* BaSrTi2O6 [Fm-3m]: optB88-vdW formation energy -3.45 eV/atom
* Zn<sub>2</sub>MoO<sub>4</sub>(TeO<sub>3</sub>) [P2<sub>1</sub>, monoclinic]: optB88-vdW volume 14.4 Å³/atom; vs experiment: volume 14.14 Å³/atom (293 K, diffraction)
* orthorhombic ZnGeN<sub>2</sub> [Pna2<sub>1</sub>, orthorhombic]: PBEsol formation energy -0.30 eV/atom
* chalcopyrite ZnSnAs<sub>2</sub>: rev-vdW-DF2 bulk modulus 56 GPa